{"compound": "ordered BaCd1.5Zn0.5", "space_group": "P21/m", "method": "r²SCAN", "formation energy from the elements [eV atom⁻¹]": -0.33}
{"compound": "Ra2SeBr2", "space_group": "P-3m1", "method": "r2SCAN+rVV10", "formation energy from the elements [eV atom⁻¹]": -2.34}
{"compound": "CdTe2", "space_group": "P-421m", "method": "r2SCAN+rVV10", "formation energy from the elements [eV atom⁻¹]": -0.28}
{"compound": "Pb3Lu2Te2O12", "space_group": "P1", "method": "GGA-PBE", "formation energy from the elements [eV atom⁻¹]": -1.71}
{"compound": "ordered Na0.5Li0.5BeN", "space_group": "C2221", "method": "r2SCAN+rVV10", "formation energy from the elements [eV atom⁻¹]": -0.85}
{"compound": "CuLi3S2", "space_group": "R-3c", "method": "r²SCAN", "formation energy from the elements [eV atom⁻¹]": -1.12}
{"compound": "W4LaCaSi4C2", "space_group": "P4/mmm", "system": "nonmagnetic calculation", "method": "r²SCAN", "formation energy from the elements [eV atom⁻¹]": -0.34}
{"compound": "W2LuRbO8", "space_group": "Pccm", "method": "r2SCANh", "formation energy from the elements [eV atom⁻¹]": -2.71}
{"compound": "3R-MoTe2", "space_group": "R3m", "method": "r2SCAN+rVV10", "formation energy from the elements [eV atom⁻¹]": -0.30, "experiment": "MoTe2 (P21/m): formation enthalpy -0.2902 eV/atom (powder, 298.15 K, quoted from O'Hare and Hope)"}
{"compound": "α-cristobalite gallium orthophosphate", "method": "HSE", "formation energy from the elements [eV atom⁻¹]": -2.25, "experiment": "GaPO4 (trigonal, P3121): formation enthalpy -2.441 eV/atom"}
{"compound": "HgBiS2Cl", "space_group": "P21/m", "method": "vdW-DF3-opt2", "formation energy from the elements [eV atom⁻¹]": -0.45}
{"compound": "Ga3Tc3Mo2Ge7", "space_group": "I4mm", "method": "r²SCAN", "formation energy from the elements [eV atom⁻¹]": -0.18}
{"compound": "UOCl", "space_group": "P4/nmm", "method": "r2SCAN+U", "formation energy from the elements [eV atom⁻¹]": -2.96, "experiment": "formation enthalpy -833.9 kJ/mol (298.15 K, solution calorimetry)"}
{"compound": "OsThI", "space_group": "P4/nmm", "method": "r2SCAN+rVV10", "formation energy from the elements [eV atom⁻¹]": -0.56}
{"compound": "K2AgTaSe4", "space_group": "Fddd", "method": "r2SCAN+rVV10", "formation energy from the elements [eV atom⁻¹]": -1.05}
{"compound": "Sr5Si3", "space_group": "I4/mcm", "method": "GGA-PBE", "formation energy from the elements [eV atom⁻¹]": -0.40, "experiment": "formation enthalpy -0.454 eV/atom (powder, 298 K, Knudsen effusion mass spectrometry and weight loss)"}